Cs3LiCl4 (space group Amm2); r²SCAN+rVV10; net magnetic moment μ 0.00 μB per atom
BaCa(CO3)2 (space group #188); DFT-r2SCAN; formation energy from the elements -2.42 eV per atom
LaYCo4 (space group #160); DFT-r2SCAN; formation energy from the elements 0.03 eV per atom
NaTlF4 (space group #143); DFT-r2SCAN; volume per atom 11.9 Å3/atom
Tl2Pb2Te3 (space group #82); DFT (LDA); volumetric mass density 9.17 g/cc
VO(OH) (space group #7); r²SCAN+U+rVV10; volumetric mass density 4.24 g/cc; energy above the lowest-energy combination of other phases 7 meV atom⁻¹; vs expt.: VO(OH) (montroseite, Pnma): density 4 g/cm³
Eu3S2F4 (space group #139); DFT-r2SCAN; modulus of rigidity (G) 40 GPa; modulus of elasticity in tension 105 GPa
Na2MgSe2 (space group #60); DFT-r2SCAN; formation energy from the elements -1.35 eV per atom
CsCrSe2 (space group #227); DFT-PBE; formation energy from the elements -0.61 eV per atom
Ta2Os4PtAu (space group I4/mmm); DFT-PBE; net magnetic moment μ 0.00 μB per atom
BaGeF4 (space group #39); r²SCAN+rVV10; net magnetic moment μ 0.00 μB per atom
VCr2C2 (space group #63); DFT-r2SCAN; volume per atom 9.6 Å3/atom; vs expt.: volume 9.27 Å³/atom (diffraction)